* AlScInN3 in C2/c, No. 15, ordered, space group C2, 71% unlike pairs: vdW-DF-C09 conduction-band effective mass 0.60 m_0
* Sc2GeHfO7 in Cm, No. 8, under biaxial strain of +1% in the (001) plane: revTPSS atomic volume 14 Å^3/atom
* Gd2Ni5B4 in C2/m, No. 12: PBE+U magnetic moment 1.3 μB/atom
* antiperovskite Ca3SnO in Pm-3m, No. 221, [001], [110] shear strain component = +4.5%: r²SCAN (remark: without LO-TO splitting) maximum zone-center phonon frequency (no LO-TO splitting) 308 cm-1
* Li5AuCl6 in C2/m, No. 12, lattice fixed to that of Li5AgCl6: revPBE+D3 conduction-band effective mass 0.79 m_0
* LiAu2Sb2 in I4/mmm, at 0.5 GPa: GGA-PBE (remark: doubtful) c 12.05 angstrom
* Mo6PtAl in Pm-3, No. 200, uniaxial [001] strain of -2%: GGA-PBE (remark: doubtful) mean density of states in a window of roughly ±0.2 eV centred on E_F 0.613 states/eV per atom
* Sn5SSe5Te4 in P3m1: optB86b-vdW (remark: doubtful: the average over energy may be far from the value at the Fermi level itself, and can even change the other way) mean density of states in a window of roughly ±0.4 eV centred on E_F 0.393 states/eV per atom
* LiLaTiNbO6 in F-43m, No. 216: SevenNet-0 (machine-learned potential) formation energy -2.8 eV per atom
* Sb2Te3 in R-3m, at 3 GPa: PBE+D3(BJ) unit-cell parameter a 4.196 angstrom, c 29.18 angstrom, ρ_calc 7.014 g/cc, average distance from each atom to its closest neighbor 2.998 angstrom, minimum first-shell distance around Sb 2.972 angstrom, distance from Sb to its farthest first-shell neighbor 3.102 angstrom [lab value: Sb2Te3 (R-3m) at ambient pressure: a = 4.271, c = 30.459 Å (single crystal, single-crystal XRD), density 6.5 g/cm³ (300 K)]
* Al3Bi3N8 in P-6, No. 174, under an applied pressure of 15 GPa: LDA atomic volume 13 Å^3/atom
* wurtzite aluminium antimonide, under biaxial strain of -1% in the (11-20) plane: GGA-PBEsol theoretical minimum direct band gap 0.866 eV [lab value: unstrained AlSb (F-43m): smallest direct gap 2.3 eV (300 K)]
* CoAl2 in P-3m1, No. 164: EAM (force field) (remark: doubtful: it relaxed to a cell whose proportions differ from the given one's by over 8%) atomic volume 15 Å^3/atom
* 3C-aluminium nitride, under biaxial strain of -1% in the (111) plane: LDA theoretical energy gap 3.2 eV [lab value: unstrained AlN (zincblende, F-43m): band gap 5.34 eV]
* Ba2LuAg3O6 in P4/mmm, No. 123: r²SCAN (remark: doubtful) mean density of states in a window of roughly ±0.4 eV centred on E_F 0.111 states/eV per atom
* MgZnPI, two-dimensional crystal, +3% in-plane uniaxial strain perpendicular to the shortest lattice vector, other dimensions fixed: PW91 theoretical energy gap 1.0 eV
* TiMoNb2Co8 in P3m1: SevenNet-0 (machine-learned potential) atomic volume 12 Å^3/atom
* Ge2SeS in Pmc2_1, No. 26: LDA formation energy -0.3 eV per atom
* SnGeN2 in Ima2, No. 46: GGA-PBEsol distance from Sn to its farthest first-shell neighbor 2.252 angstrom
* AlB2N2P in Cm: revPBE+D3(BJ) formation energy -0.6 eV per atom
* Pb2ZrTiO6 (lead zirconate titanate 50/50) in Pmm2, No. 25, uniaxial [100] strain of +0.75%: GGA-PBEsol unit-cell parameter a 4.038 angstrom, cell length b 7.928 angstrom, c 4.252 angstrom, ρ_calc 7.925 g/cc, average distance from each atom to its closest neighbor 2.034 angstrom, minimum first-shell distance around Zr 1.966 angstrom
* Ta in Fm-3m: GGA-PBEsol DOS(E_F) 1.165 states/eV per atom, average Fermi velocity 5.919 10⁵ m/s
* MoPAs in Cmc2_1, No. 36, uniaxial [100] strain of +2.4%: r²SCAN atomic volume 16 Å^3/atom
* pyrochlore lutetium hafnate in Fd-3m, No. 227: SevenNet-0 (machine-learned potential) (remark: without LO-TO splitting) maximum zone-center phonon frequency (no LO-TO splitting) 802 cm-1